formula & symmetry & case & theory & remark & result & experimental value \\
\hline
WC-type NbN & P-6m2 & - & PBEsol & - & density 8.341 g/cm³; mean distance to the nearest neighbour 2.215 Å; lattice constant a 2.934 Å; lattice constant c 2.856 Å; shortest distance from Nb to another atom 2.215 Å & a = 2.94, c = 2.79 Å (diffraction); NbN (fcc, Fm-3m): density 8.47 g/cm³ \\
Hf4O7S & P1 & under uniaxial strain of +1% in the [010] direction & LDA & - & theoretical smallest direct gap 3.200 eV & - \\
SrNi5 & P6/mmm & on the lattice of LaNi5 & PBEsol & - & density of states within about 0.2 eV of the Fermi level 1.206 states/eV per atom; spin polarisation near the Fermi level -49.54 %; largest spin moment on one atom 0.504 μB & - \\
Hf4PtS8SeTe & - & freestanding sheet & r2SCAN & - & theoretical smallest direct gap 0.399 eV & - \\
Al3BN4 & P-43m & +2.4% biaxial strain in the (001) plane & PBEsol & - & volume 9.4 Å³/atom & - \\
Ge5Si4Sn & I-4m2 & -3.6% (001) biaxial strain & PBE & - & volume 22.3 Å³/atom & - \\
Ca2O6SbV & I4/m & - & PBEsol & - & density of states within about 0.2 eV of the Fermi level 0.486 states/eV per atom; spin polarisation near the Fermi level 99.26 %; largest spin moment on one atom 1.762 μB & - \\
10H-zinc sulphide & P63mc & - & PBEsol & - & hole mass (harmonic mean over directions) 0.389 m_e & ZnS (phase not stated): hole mass 0.59 m_e \\
NbO6RuSr2 & P4/mmm & under uniaxial strain of +1% in the [001] direction & PBEsol & - & theoretical band gap 0.00 eV & - \\
HfS6Zr2 & Immm & - & MACE-MPA-0 (machine-learned potential) & - & energy of formation -1.28 eV/atom & - \\
half-Heusler NiSbSc & - & - & LDA & doubtful: the gap is so narrow that the bands may be inverted & hole mass (harmonic mean over directions) 0.340 m_e & - \\
ClLi4P & R-3m & -4.5% (0001) biaxial strain & HSE06@PBE & - & theoretical band gap 1.36 eV & - \\
CuSbF2Cl2 & P4mm & - & LDA & - & volume 16.7 Å³/atom & - \\
SiGe & R-3m & - & HSEsol & - & theoretical smallest direct gap 1.019 eV & - \\
AgAl5Se8 & F-43m & -3% (001) biaxial strain & PBE & - & energy relative to the unstrained cell 2.902 meV/atom; mean in-plane stress, positive in tension 1.014 GPa & - \\
Ga2ScAlO6 & R3 & - & SevenNet-0 (machine-learned potential) & - & elastic constant C44 72.67 GPa; Poisson's ratio (Hill average) 0.316; longitudinal speed of sound in a polycrystal 7.776 km/s; transverse speed of sound in a polycrystal 4.037 km/s; elastic Debye temperature 621.1 K & - \\
HfO8TaTi2 & Pmmm & - & revTPSS & doubtful: it includes the strain energy of another functional's geometry & energy of formation -3.00 eV/atom & - \\
InO4ScZn & R3m & +2% (0001) biaxial strain & PBEsol & - & theoretical smallest direct gap 1.857 eV & - \\
Mo2W5 & Fmmm & under uniaxial strain of +2.4% in the [010] direction & r2SCAN & - & longest distance from W to its first shell of neighbours 2.780 Å; mean transverse strain -0.661 % & - \\
InN2Sc & P3m1 & +3.6% (0001) biaxial strain & HSE06 & - & theoretical smallest direct gap 2.030 eV & - \\
Au3PdSn2 & C2/m & +0.75% (001) biaxial strain & PET-MAD-S 1.6 (machine-learned potential) & - & volume 20.5 Å³/atom & - \\
Al7GaN8 & Pm & - & PBEsol & - & lattice constant a 7.371 Å; lattice constant b 3.122 Å; lattice constant c 7.373 Å; density 3.638 g/cm³; mean distance to the nearest neighbour 1.894 Å; β of the conventional cell 94.30 ° & - \\
WMoO6 & C2/m & - & PBE & doubtful: the gap is so narrow that the bands may be inverted & mean electron mass 0.23 m_e & - \\
AlB7P8 & Imm2 & - & r²SCAN+rVV10 & - & hole mass (harmonic mean over directions) 0.442 m_e & - \\
AlInN2 & I-42d & - & LDA & - & volume 12.4 Å³/atom & - \\
W4Se7Te & P3m1 & +2% biaxial strain in the (0001) plane & PBE+D3(BJ) & - & strain normal to the (0001) plane -0.765 % & - \\
Ba2I2O & Cmmm & under uniaxial strain of -2% in the [010] direction & AM05 & - & theoretical band gap 2.61 eV & - \\
F12Fe3Rb2Sn & R-3m & - & PBE+U & - & largest spin moment on one atom 3.780 μB & - \\
BiCd4O4Y & P4/mmm & - & r2SCAN & - & bulk modulus 82 GPa & - \\
InGa2Sb3 & P63mc & - & PET-OMat-S (machine-learned potential) & without LO-TO splitting & top optical phonon 203 cm-1 & - \\
FeCu3 & P4/mmm & +2.4% biaxial strain in the (001) plane & PBE & - & density of states within about 0.4 eV of the Fermi level 1.059 states/eV per atom; largest spin moment on one atom 2.715 μB & - \\
CoFe6Ni & P4/mmm & - & WC & - & density of states within about 0.2 eV of the Fermi level 0.872 states/eV per atom; spin polarisation near the Fermi level -33.79 %; largest spin moment on one atom 2.577 μB & - \\